compound & space group & measured & functional & theoretical energy gap [eV] \\
\hline
CaIrO3 & Cmcm & band gap 0.34 eV (post-perovskite, resistivity) & PBE0 & 2.1 \\